Calculated properties

Calculations on SnAsBr [I41/a, tetragonal] with r²SCAN+rVV10 yield a volume of 31.4 Å^3/atom. With DFT (r2SCAN), we obtain for TaRu2 [Pnma, orthorhombic] a volume of 15.0 Å^3/atom. With r²SCAN+D4, we obtain for 1T'-TaTe2 [C2/m, monoclinic] a volume of 27.1 Å^3/atom. Experiment gives TaTe2 (C2/m) a volume of 26.32 Å³/atom (diffraction). Calculations on Sc4As2O [I4/mmm, tetragonal] with DFT (r2SCAN) yield a volume of 17.7 Å^3/atom. With DFT (r2SCAN), we obtain for Ta2NbC3 [Cmcm, orthorhombic] a volume of 11.1 Å^3/atom. With r²SCAN+D4, we obtain for Pt3Bi4 [R-3m] a volume of 25.3 Å^3/atom. Calculations on Pb2Ta2O7 [P2/c, monoclinic] with DFT (r2SCAN) yield a volume of 14.4 Å^3/atom. Calculations on CoCu3Al4 [P4/mmm, tetragonal] with DFT (r2SCAN) yield a volume of 12.5 Å^3/atom. With r²SCANh, we obtain for La8Ti7IrNb8O47F [P1, triclinic] a volume of 12.6 Å^3/atom. Calculations on NaInTe2 [R-3m, rhombohedral] with r²SCAN+rVV10 yield a volume of 29.7 Å^3/atom. As measured, NaInTe2 (I4/mcm) has a volume of 31.53 Å³/atom (diffraction). With r²SCAN0, we obtain for SrCaO2 [P4/mmm] a volume of 15.4 Å^3/atom. With r²SCAN+rVV10, we obtain for CsNbWO5F2 [P1, triclinic] a volume of 15.8 Å^3/atom. Calculations on Nb2Se [P4/nmm, tetragonal] with r²SCAN+rVV10 yield a volume of 19.0 Å^3/atom. Experimentally, Nb2Se (C2/m) has a volume of 18.51 Å³/atom (diffraction). Calculations on Nb3N [Pnma, orthorhombic] with DFT (r2SCAN) yield a volume of 15.1 Å^3/atom. With r²SCAN+rVV10, we obtain for CaHg2Cd2O4(OH)Cl [C2/m] a volume of 15.7 Å^3/atom. With DFT-PBEsol, we obtain for V4W5S [Cmcm] a volume of 14.2 Å^3/atom. Calculations on Sc5Zr2Ta3Os10 [R3m, rhombohedral] with DFT (r2SCAN) yield a volume of 16.4 Å^3/atom. With DFT-PBEsol, we obtain for ZnFe3Ga28N32 [P3m1, trigonal] a volume of 11.4 Å^3/atom. With DFT (r2SCAN), we obtain for LaNb2C3 [Immm, orthorhombic] a volume of 14.6 Å^3/atom. With DFT (r2SCAN), we obtain for Ru5Si [P-62m, hexagonal] a volume of 13.3 Å^3/atom. Calculations on BaLaScOsSiO3 [P4/nmm, tetragonal] with DFT (r2SCAN) yield a volume of 16.7 Å^3/atom. Calculations on W2MoS6 [Cmcm, orthorhombic] with r²SCAN+D4 yield a volume of 18.2 Å^3/atom. With r²SCAN+rVV10, we obtain for Cs6Pb5GaBr18 [P-1, triclinic] a volume of 38.4 Å^3/atom. With DFT (r2SCAN), we obtain for Sc7WN9 [P312, trigonal] a volume of 11.6 Å^3/atom.